Ca2ZnAs2 (Pm) | r2SCAN | G: 35 GPa | Young modulus: 86 GPa
Nb6GeSb (Pm-3) | r2SCAN | G: 68 GPa | Young modulus: 182 GPa
Ti3SnO8 (C2/m) | B3LYP | electronic contribution to the dielectric constant: 4.19 | frequency of the lowest Γ-point optical mode: -62 1/cm | max. Gamma-point phonon frequency (incl. LO/TO splitting): 836 1/cm
RhSn (P-62m) | PBEsol | cell volume per atom: 19.2 Å3/atom [measured: RhSn (P213): volume 16.90 Å³/atom (diffraction)]